First-principles data

Sr2Lu3As3 in I4/mmm was studied in r2SCAN+rVV10, where its volume equals 30 Å³/atom.
Within r2SCAN+rVV10, RbIn₄Bi₃ in P4/mmm is found to have a volume of 34 Å³/atom.
LiBeB₃N₄ in P6₃/mmc was studied in r2SCAN+rVV10, where its volume equals 9 Å³/atom.
LiCd₃ in I4/mmm was studied in DFT-PBEsol, where its volume equals 19 Å³/atom.
Within DFT (r2SCAN), Tl(CN)₂ in I4₁/a is found to have a volume of 21 Å³/atom.
Within DFT (r2SCAN), PdCuSn₂ in P3̄m1 is found to have a volume of 19 Å³/atom.
LiYW2O8 in P2/c was studied in DFT (r2SCAN), where its volume equals 12 Å³/atom.
Within r2SCAN+rVV10, BaAl₂SeI₆ in P1 is found to have a volume of 42 Å³/atom.
antimony selenide bromide in Pnma was studied in hybrid DFT (HSE06), where its volume equals 32 Å³/atom.
Within DFT (r2SCAN), HfNbP in Pnma (no spin) is found to have a volume of 17 Å³/atom.
KGe₂Br₅ in I4/mcm was studied in r2SCAN+rVV10, where its volume equals 29 Å³/atom.
TaTe in P6₃/m was studied in optB86b-vdW, where its volume equals 28 Å³/atom.
CsRbO in R3m was studied in r2SCAN+rVV10, where its volume equals 29 Å³/atom.
Within vdW-DF-cx, thulium oxide iodide in P4/nmm is found to have a volume of 22 Å³/atom. When TmOI (P4/nmm) is measured, the volume is 23.08 Å³/atom (diffraction).
AuZn₅ in P6̄2m was studied in DFT (r2SCAN), where its volume equals 15 Å³/atom.
Within r2SCAN+rVV10, BaSi₇ in C2/m is found to have a volume of 20 Å³/atom.
B2 IrAl was studied in DFT (r2SCAN), where its volume equals 13 Å³/atom.
technetium(IV) oxide in P2₁/c was studied in DFT (r2SCAN), where its volume equals 11 Å³/atom.
RbTaO₂Cl₂ in P4/mmm was studied in r2SCAN+rVV10, where its volume equals 21 Å³/atom.
Within DFT (r2SCAN), PbUO₂F₄ in C2/m is found to have a volume of 17 Å³/atom.
Within DFT (r2SCAN), Nb₄SnB₂S in P6̄m2 is found to have a volume of 15 Å³/atom.
sodium lithium sulfate in P31c was studied in DFT (r2SCAN), where its volume equals 13 Å³/atom.
Within r2SCAN+U, double perovskite Ba₂CoMoO₆ is found to have a volume of 13 Å³/atom. Experimentally, it has a volume of 13.22 Å³/atom (diffraction).
Within r2SCAN+rVV10, InGeS₃ in R3̄ is found to have a volume of 22 Å³/atom.